First-principles data

At the DFT (PBEsol) level, HfZrCAs in P4/mmm (remark: without LO-TO splitting) shows a highest optical phonon frequency at Γ of 387 cm^-1.
At the CHGNet 0.3.0 (machine-learned potential) level, wurtzite boron monophosphide in P63mc (under 8 GPa) shows an atomic volume of 11.2 A^3/atom. In the lab, BP (F-43m) at ambient pressure shows a volume of 11.77 Å³/atom (diffraction).